DFT results

## PbHfS3 [R3c]
r2SCAN meta-GGA results
mean atomic volume: 23.8 Å^3/atom
observed: PbHfS3 (Pnma): volume 23.40 Å³/atom (diffraction)

## TiNi3 [Pmmn]
r2SCAN meta-GGA results
lattice parameter along the a axis: 4.069 Å
lattice parameter b: 5.056 Å
cell parameter along the c axis: 4.466 Å
ρ_calc: 8.095 g/cc
⟨d_NN⟩: 2.492 Å
shortest bond length from Ti to its first coordination sphere: 2.530 Å